Compound; Space group; System; Functional; Remark; Result; experimental value
LaSbSiO6; P6322, hexagonal; -; DFT-HSE06; -; calculated energy band gap 5.7 eV; -
TlCdAsSe3; Pmn21, orthorhombic; -; DFT-r2SCAN; -; volume 31 Å3/atom; -
thorium nickel silicide (ThNi2Si2); P4/nmm, tetragonal; -; DFT-r2SCAN; -; "lowest mode Grüneisen parameter among Γ-point phonons above 50 cm⁻¹ 1.46; mode Grüneisen parameter γi for the highest zone-centre optical mode 1.46; pressure derivative of the highest zone-centre vibrational frequency 3.15 cm⁻¹ per GPa; highest zone-centre vibrational wavenumber excluding the longitudinal-optical (LO) shift 349 cm^-1; pressure coefficient of the highest-frequency Raman mode 4.03 cm⁻¹ per GPa; bulk modulus K under hydrostatic loading 161 GPa"; -
nickel platinum oxide (NiPt2O6); C2/c, monoclinic; -; r2SCAN+U; -; volume 13 Å3/atom; -
Y3Te2I; P-3m1, trigonal; -; r2SCAN+rVV10; -; ΔEf -1.2 eV per atom; -
barium lanthanum tungsten oxide (BaLa2WO7); P21/c, monoclinic; -; r2SCAN+rVV10; -; "maximum acousto-optic figure of merit M2 for longitudinal waves 3.83 10⁻¹⁵ s³/kg; largest Brillouin scattering figure of merit n⁷p²/ρv 126 10⁻⁹ m² s/kg; pressure coefficient of the mean refractive index 5.35 10⁻³ per GPa; largest stress-optical coefficient 3.76 per TPa"; -
vanadium iridium silicide (V6IrSi); P-4m2, tetragonal; (102) surface plane; DFT-r2SCAN; -; surface energy 3.1 J m⁻²; -
MgSn6Ge7Te14; R3, rhombohedral; -; r2SCAN+rVV10; -; ΔEf -0.2 eV per atom; -
TlNbO2F2; P31m, trigonal; -; r2SCAN+rVV10; -; "ρ 6.26 g/cc; formation energy with respect to competing phases 6 meV atom⁻¹; cohesive energy per atom 5.50 eV per atom"; -
ruthenium selenide (RuSe2); Pa-3, cubic; temperature: 300, mass of: Se, mass: 32.1; Boltzmann equation in r2SCAN, with Se's mass set to 32.1; -; "share of κ_lat due to interband phonon tunnelling at 300 K (r2SCAN, Boltzmann equation, mass substitution on one element) 1.00 %; four-phonon scattering fraction for heat-carrying modes at 300 K from the Boltzmann transport equation with r2SCAN and an altered atomic mass for one element 2.0 %; mean free path Λ50 at which the normalized cumulative κ_lat reaches 0.5 (r²SCAN BTE, one element's mass modified, T = 300 K) 125.9 nm; κL along a at 300 K (BTE, r2SCAN, one element's mass modified) 25.67 W m-1 K-1; phonon thermal conductivity along the b axis at T = 300 K from r²SCAN Boltzmann transport calculations with the mass of one atomic species modified 25.67 W m-1 K-1; c-axis lattice thermal conductivity at 300 K from the Boltzmann transport equation in r2SCAN with the atomic mass of one element altered 25.67 W m-1 K-1"; -
CaPtO3; Cmcm; -; DFT-HSE06; -; volume 11 Å3/atom; volume 11.40 Å³/atom (diffraction)
GeO2; C2/c, monoclinic; temperature: 300; DFT-HSE06; -; "relative contribution of four-phonon processes to the scattering of heat-carrying modes at 300 K, from the Boltzmann transport equation with HSE06 48.0 %; MFP below which phonons contribute 50% of κ_lat at 300 K (HSE06, BTE) 3.5 nm"; -
iron oxide (Fe5O8); P43212, tetragonal; -; r2SCAN+U; -; ΔEf -1.6 eV per atom; -
strontium hafnium selenide (SrHfSe3); P63/mmc, hexagonal; (21-30) surface plane; r2SCAN+rVV10; perhaps lowered by a distortion; surface energy 0.3 J m⁻²; -
ZnSi3P2; I-4m2, tetragonal; temperature: 300; DFT-HSE06; -; "HSE06 lattice thermal conductivity κ_lat in the c direction at 300 K from the phonon Boltzmann equation 28.07 W m-1 K-1; increase in lattice thermal conductivity on isotopic purification at 300 K (HSE06) 5.0 %"; -
ScOF; P21/m, monoclinic; -; DFT-r2SCAN; -; calculated energy band gap 5.0 eV; -
vanadium chromium gallium germanide (V3Cr3GaGe); Ia-3, cubic; -; r2SCAN, at 300 K with vibrations; -; phonon-corrected volume V at 300 K from the r2SCAN meta-GGA 13.56 Å3/atom; -
Li3Cd; Pm-3m; -; DFT-r2SCAN; -; "shear modulus 9 GPa; modulus of elasticity 25 GPa"; -
zirconium tungsten oxide (ZrW2O8); C2/c, monoclinic; -; vdW-DF3-opt2; -; "ρ 7.02 g/cc; formation energy with respect to competing phases 71 meV atom⁻¹"; ZrW2O8 (cubic, P213): density 5210 kg/m³, or 5.21 g/cm³
hafnium carbide (Hf3C2); P-3m1, trigonal; (0001) surface plane; r2SCAN+D4; -; work function Φ 4.8 eV; -
chalcopyrite AgAlS2; -; -; DFT-HSE06; -; ΔEf -0.9 eV per atom; -
barium europium fluoride (BaEuF4); I41/amd, tetragonal; -; DFT-r2SCAN; -; "αV/3 at 300 K (r2SCAN, full QHA) 19.8 ×10⁻⁶ K⁻¹; fraction of the positive contribution to thermal expansion canceled by modes with negative Grüneisen parameters at 300 K (r2SCAN) 0.00 %; abs(mean αL − 17 × 10⁻⁶/K) at 300 K (r²SCAN) 0.9 ×10⁻⁶ K⁻¹"; -
(110) MgGa2GeN4 surface; I-4, tetragonal; -; DFT-r2SCAN; may be polar; surface energy 2.2 J m⁻²; -
Ba2TiTa2WO12; P3, trigonal; -; r2SCANh; -; volume 15 Å3/atom; -